Simulation summary

[DFT-HSE06] LiSrF3 (Pnma): computed direct band gap = 10.08 eV
[HSE06+D3] Cu₄TiSe₄ (No. 215): computed direct band gap = 2.33 eV, density ρ = 6.00 g/cm³, energy above the convex hull of competing phases = -2 meV per atom [observed: smallest direct gap = 1.35 eV (cubic, Cu-disordered, powder, UV-Vis spectrophotometry)]
[r2SCAN+U] RbTiF5 (P21): computed direct band gap = 5.38 eV
[DFT-r2SCAN] BaZnS₂ (No. 62): computed direct band gap = 2.30 eV
[r2SCANh] LiBiO₂ (No. 72): computed direct band gap = 3.47 eV, computed E_g^SOC = 3.24 eV, density ρ = 7.04 g/cm³, energy above the convex hull of competing phases = 13 meV per atom
[DFT-HSE06] Lu₅AgSe₈ (No. 2): computed direct band gap = 1.70 eV
[DFT-PBE] RbLaSe₂ (No. 166): computed direct band gap = 2.63 eV
[DFT-r2SCAN] Sr₂SiO₃Br₂ (No. 87): computed direct band gap = 5.18 eV
[DFT-HSE06] Ba₃Ho₄O₉ (No. 155) (remark: 4f levels left out): computed direct band gap = 4.80 eV
[DFT-HSE06] Ba₃In₂O₅F₂ (No. 139): computed direct band gap = 4.29 eV
[DFT-HSE06] KAgV₂O₆ (No. 15): computed direct band gap = 3.48 eV
[DFT-HSE06] CuAl₂PN₄ (No. 62): computed direct band gap = 4.19 eV
[DFT-r2SCAN] Na₂Cu₂ZnSe₃ (No. 186): computed direct band gap = 0.29 eV
[r2SCAN+rVV10] BaBiO2I (C2/m): computed direct band gap = 3.80 eV
[r2SCAN+rVV10] KInP2 (P-421m): computed direct band gap = 1.72 eV
[DFT-HSE06] Na₃LuSb₂ (No. 224): computed direct band gap = 1.87 eV